Calculated properties

| compound | symmetry | case | theory | remark | result | measured |
|---|---|---|---|---|---|---|
| intermetallic BaMg₂AgGa(100) slab | I4mm | thickness t = 9.3 Å | optB88-vdW | - | mean density of states in a window of roughly ±0.2 eV centred on EF 0.779 states/eV per atom | - |
| PtSnSe (platinum tin selenide) | Pca2₁ | - | HSE | - | calculated band gap 0.7 eV | - |
| YSc₆Se₇S | P-4m2 | intermediate pair | HISS | doubtful: it includes the strain energy of another functional's geometry | pair binding energy (negative = bound) 0.509 eV | - |
| intermetallic CoNiCu₆Al₄ | C2/m | - | r²SCAN | - | mean atomic volume 13 Å^3/atom | - |
| Bi₃SbGe₂O₁₀ | P1 | - | GGA-PBEsol | - | formation enthalpy -1.5 eV per atom | - |
| Zr2Pt3Si4 | Cmce | (110) surface, 7.6 Å film | r²SCAN+SOC | - | mean density of states in a window of roughly ±0.2 eV centred on EF 0.375 states/eV per atom | - |
| La₈SiBi₅ | I-4 | neutral Bi vacancy defect (site 1 of 2), 28-site supercell, all Δμ = 0 relative to the elemental phases | optPBE-vdW | doubtful: it includes the strain energy of another functional's geometry | formation enthalpy 3.3 eV | - |
| Ga6NP5 | P3m1 | neutral P vacancy (site 5 of 5), 48-atom cell, from the pure elements | PET-OMat-S (machine-learned potential) | - | formation enthalpy 2.8 eV | - |
| CdHg₅S₂Te₄ | P3m1 | Se replacing Te (site 3 of 4), on 1 of 12 sublattice sites | vdW-DF2 | - | ΔE_sub -0.2 eV | - |
| intermetallic Hf₂Co₃Al(10-10) slab | P6₃/mmc | thickness t = 13.0 Å | GGA-PBEsol | - | surface energy 2.7 J m-2 | - |
| intermetallic MgRuNiGa(110) slab | F-43m | thickness t = 4.2 Å | HSE | doubtful: it includes the strain energy of another functional's geometry | surface energy 1.6 J m-2 | - |
| intermetallic V₆RhGa | Pm-3 | Fe replacing Rh, on 1 of 4 sublattice sites | PET-OMat-S (machine-learned potential) | - | ΔE_sub 0.7 eV | - |
| intermetallic HfZr₂Rh₃ | - | (001) slab, thickness t ≈ 15 Å (ordered-cell indices), Co substitution at the outermost Rh sites | HSE | - | calculated band gap 0.0 eV | - |
| intermetallic BaIr₂GaSn(100) slab | P4/nmm | thickness t = 8.9 Å | vdW-DF3-opt1 | - | mean density of states in a window of roughly ±0.2 eV centred on EF 0.514 states/eV per atom | - |
| ordered In₀.₅Ga₀.₅As(100) slab | P-4m2 | thickness t = 10.4 Å | r²SCAN+D3(BJ)-ATM | - | conduction band minimum below the vacuum level 4.0 eV | - |
| CaBe₂N₂ (calcium beryllium nitride) | I4/mcm | - | HSE | - | mean atomic volume 10 Å^3/atom | volume 10.64 Å³/atom (diffraction) |